Computed values

| Crystal | Space group | System | measured | Functional | Remark | Result |
|---|---|---|---|---|---|---|
| antiperovskite Sc3InN | Pm-3m | - | - | SevenNet-l3i5 (machine-learned potential) | - | heat of formation -1.2 eV per atom |
| trigonal Sr3SiSe | P3m1 | 1 GPa | - | r²SCANh | - | calculated E_g 1.3 eV |
| monoclinic Ge2SeTe | Cm | under biaxial strain of -1% in the (010) plane | - | GGA-PBEsol | - | average volume per atom 24 Å³ per atom |
| cubic InPt | Pm-3m | - | - | GGA-PBEsol | - | near-Fermi-level density of states (DOS, window half-width ≈ 0.2 eV) 0.371 states/eV per atom; average band velocity magnitude at E_F 9.820 10⁵ m/s |
| trigonal HfTe2 | P-3m1 | under biaxial strain of -2% in the (0001) plane | - | PBE+D3(BJ) | - | lowest ω_opt(Γ) (< 0 if imaginary) 103.6 1/cm |
| trigonal MoSSe | P-3m1 | - | - | PBE+rVV10L | - | heat of formation -0.8 eV per atom |
| rhombohedral CrFe3O6 | R3 | - | - | GGA-PBE | - | cell parameter a 5.017 Å; lattice parameter c 13.81 Å; density 5.220 g/cm3; mean NN distance 1.936 Å; minimum distance from Cr to its nearest neighbors 1.932 Å; longest Cr–neighbour distance in the first coordination sphere 2.006 Å |
| fcc Ti | - | - | Ti (P63/mmc): volume 17.66 Å³/atom (diffraction) | r²SCAN | - | average volume per atom 17 Å³ per atom |
| hexagonal Cr4AlN3 | P63/mmc | - | - | PET-OMat-S (machine-learned potential) | - | heat of formation -0.4 eV per atom |
| AlB2-type HfB2 | P6/mmm | - | volume 9.90 Å³/atom (diffraction) | rev-vdW-DF2 | - | average volume per atom 10 Å³ per atom |
| MgZnO2 | P3m1 | - | - | r²SCAN+rVV10 | doubtful: it includes the strain energy of another functional's geometry | heat of formation -2.3 eV per atom |
| rhombohedral B2NP | R3m | - | - | GGA-PBE | - | G_Hill 180.8 GPa; E_VRH 419.9 GPa; elastic constant C11 414.8 GPa; elastic constant C12 90.42 GPa; elastic constant C13 68.05 GPa |
| monoclinic PdTaNbS6 | Cm | +2.25% [010] uniaxial strain, lateral dimensions fixed | - | PBE+D3(BJ) | - | mean NN distance 2.404 Å; minimum distance from Ta to its nearest neighbors 2.487 Å; longest Ta–neighbour distance in the first coordination sphere 2.586 Å |
| rock-salt HfC | Fm-3m | under biaxial strain of +1% in the (110) plane | - | MS2 | - | calculated E_g 0.0 eV |
| rhombohedral In4AlNP4 | R3m | - | - | PET-OMat-S (machine-learned potential) | - | heat of formation -0.1 eV per atom |
| rhombohedral Sn4P3 | R-3m | uniaxial strain ∥ [11-20]: +1.5% | - | MACE-MPA-0 (machine-learned potential) | - | average volume per atom 24 Å³ per atom |